Within r2SCAN meta-GGA, HfTi2N2 (Cmmm) is found to have a volume of 12.3 Å³ per atom.

Rb4Sr2Sb2O (I4/mmm) was studied in DFT (PBEsol), where its volume equals 31.8 Å³ per atom.

SnP2O4F5 (I4/m) was studied in r2SCAN+rVV10, where its volume equals 16.9 Å³ per atom.

Within r2SCAN+rVV10, CsPCl6 (C2/c) is found to have a volume of 26.4 Å³ per atom.

Within r2SCAN meta-GGA, ScVB4 (P6/mmm) is found to have a volume of 8.8 Å³ per atom.

CsCu3TiSe4 (P21/m) was studied in r2SCAN meta-GGA, where its volume equals 25.0 Å³ per atom.

Within r2SCAN+rVV10, La4Y2B2N7 (C2/m) is found to have a volume of 14.8 Å³ per atom.

Within r2SCAN meta-GGA, double perovskite Ba2YNbO6 is found to have a volume of 15.1 Å³ per atom. When Ba2YNbO6 (Fm-3m) is measured, the volume is 14.99 Å³/atom (diffraction).

Th3P4-type La3Te4 was studied in r2SCAN meta-GGA, where its volume equals 32.8 Å³ per atom. In experiments on La3Te4 (I-43d), the volume is 31.88 Å³/atom (diffraction).

Within r2SCAN meta-GGA, NiCuBe3Zn (R3m) is found to have a volume of 9.7 Å³ per atom.

Within r2SCAN+rVV10, AlSbO3 (P-31m) is found to have a volume of 17.6 Å³ per atom.

Within rev-vdW-DF2, Sr2OsN3 (Imm2) is found to have a volume of 16.1 Å³ per atom.

NaZn2ScO4 (R3m) was studied in HSE06 hybrid DFT, where its volume equals 11.8 Å³ per atom.

Within r2SCAN+rVV10, CdZnSi2Sb4 (I-4) is found to have a volume of 28.5 Å³ per atom.

Mg2HgGa (Fm-3m) was studied in DFT (PBEsol), where its volume equals 19.5 Å³ per atom.

Within r2SCAN meta-GGA, CsLiWO4 (I-4) is found to have a volume of 20.6 Å³ per atom.

Li3SiO3F (Cmc21) was studied in r2SCAN meta-GGA, where its volume equals 9.8 Å³ per atom.

PtCdSi (Pnma) was studied in r2SCAN meta-GGA, where its volume equals 18.6 Å³ per atom.

BeNH (P4/nmm) was studied in r2SCAN meta-GGA, where its volume equals 7.3 Å³ per atom.

Within DFT (PBEsol), Ti3CdN (Pm-3m) is found to have a volume of 14.1 Å³ per atom.

Li2PtSn (F-43m) was studied in r2SCAN meta-GGA, where its volume equals 15.7 Å³ per atom.

Within r2SCAN meta-GGA, KBa2Ta3O10 (Amm2) is found to have a volume of 15.2 Å³ per atom.

Within r2SCAN meta-GGA, Y2AlH2 (I4/mmm) is found to have a volume of 16.6 Å³ per atom.

Within r2SCAN meta-GGA, Li6Hg (R-3) is found to have a volume of 18.4 Å³ per atom.

RhSi3SbAs2 (Cm) was studied in r2SCAN+rVV10, where its volume equals 19.5 Å³ per atom.

MgHfCdB3 (P-3m1) was studied in r2SCAN meta-GGA, where its volume equals 12.6 Å³ per atom.

LiLa4Y (P63/mmc) was studied in r2SCAN meta-GGA, where its volume equals 35.5 Å³ per atom.

Within r2SCAN meta-GGA, GeSi2O6 (P42/mnm) is found to have a volume of 8.3 Å³ per atom.

Within r2SCAN meta-GGA, CdZrF6 (Fm-3m) is found to have a volume of 18.9 Å³ per atom.

LaBiSb2O8 (C2) was studied in r2SCAN meta-GGA, where its volume equals 13.2 Å³ per atom.

NbSe2 (P63/mmc) was studied in r2SCAN meta-GGA, where its volume equals 23.2 Å³ per atom. Measurements on NbSe2 (P-6m2) find a volume of 22.24 Å³/atom (diffraction).

BaGaGeH (P3m1) was studied in r2SCAN+rVV10, where its volume equals 20.9 Å³ per atom.